- Ru4Pt3 intermetallic (I4/mmm, no. 139), neutral vacant Ru site (VRu) (site 2 of 2), 35-atom supercell: r2SCAN+D3(BJ)-ATM electronic density of states near the Fermi level (within about 0.4 eV) 0.935 states/eV per atom
- BaNbNiAs2 (I-4m2), P substituting for As, 1 in 10: r2SCAN electronic density of states near the Fermi level (within about 0.4 eV) 0.650 states/eV per atom
- AgCu4Sn intermetallic (F-43m, no. 216), Al-on-Sn substitution (AlSn), sublattice concentration 1/4: r2SCAN electronic density of states near the Fermi level (within about 0.4 eV) 0.360 states/eV per atom
- Sc3Zn2In intermetallic (P4/mmm, no. 123), Nb-on-Sc substitution (NbSc) (8-fold site), sublattice concentration 1/12: r2SCAN electronic density of states near the Fermi level (within about 0.4 eV) 0.631 states/eV per atom
- zirconium cobalt germanide (Zr4Co7Ge6) (Im-3m, no. 229): MS1 electronic density of states near the Fermi level (within about 0.4 eV) 0.549 states/eV per atom
- Cu2 Ge1 S2 Te2 Zn1 (Fmm2, no. 42), Ga-on-Ge substitution (GaGe), sublattice concentration 1/4: SG4 electronic density of states near the Fermi level (within about 0.4 eV) 0.182 states/eV per atom
- Sc3SiC (Pm-3m), neutral O interstitial, 40-atom cell: GAM (remark: doubtful: the cells may differ in a second way, such as a distortion that only some of them made, so their differences needn't come from the stated change) electronic density of states near the Fermi level (within about 0.4 eV) 0.479 states/eV per atom
- Ti2NbSi2 (P4/mbm): r2SCAN electronic density of states near the Fermi level (within about 0.4 eV) 0.477 states/eV per atom
- cobalt germanide (Co7Ge) (Pmm2, no. 25), neutral vacant Co site (VCo) (site 1 of 5), 32-atom supercell: SOGGA electronic density of states near the Fermi level (within about 0.4 eV) 1.173 states/eV per atom, spin polarization near the Fermi level -59.97 %, net spin magnetic moment per cell 40.04 Bohr magnetons, maximum local spin moment 1.679 Bohr magnetons
- Pt7Cu (Fm-3m), Co substituting for Cu, 1 in 4: TASK electronic density of states near the Fermi level (within about 0.4 eV) 1.037 states/eV per atom, spin polarization near the Fermi level -7.78 %, net spin magnetic moment per cell 5.209 Bohr magnetons, maximum local spin moment 2.459 Bohr magnetons
- Ti3Ru2Cu intermetallic (P4/mmm, no. 123), neutral Ti-on-Ru antisite (TiRu), 24-atom supercell: PBEsol electronic density of states near the Fermi level (within about 0.4 eV) 0.897 states/eV per atom
- La4Rh3 intermetallic (I-43d, no. 220), neutral Rh-on-La antisite (RhLa), 28-atom supercell: r2SCAN electronic density of states near the Fermi level (within about 0.4 eV) 0.595 states/eV per atom
- Ta12MoW5 intermetallic (Cm, no. 8), dopant pair: middle: HSE06 electronic density of states near the Fermi level (within about 0.4 eV) 0.797 states/eV per atom
- Nb2VSi2 (P4/mbm), neutral Nb vacancy, 30-atom cell: HSE12s electronic density of states near the Fermi level (within about 0.4 eV) 0.394 states/eV per atom
- Ga1 In3 S4 Te2 (Cm, no. 8), Cl-on-S substitution (ClS) (site 4 of 4), sublattice concentration 1/12: PBEsol electronic density of states near the Fermi level (within about 0.4 eV) 0.143 states/eV per atom
- hexagonal MnCoGe (P63/mmc, no. 194): r2SCAN electronic density of states near the Fermi level (within about 0.4 eV) 0.451 states/eV per atom, spin polarization near the Fermi level -11.97 %, maximum local spin moment 3.666 Bohr magnetons [lab value: ordered moment = 2.4 μB (hexagonal Ni2In-type, for Mn, NMR)]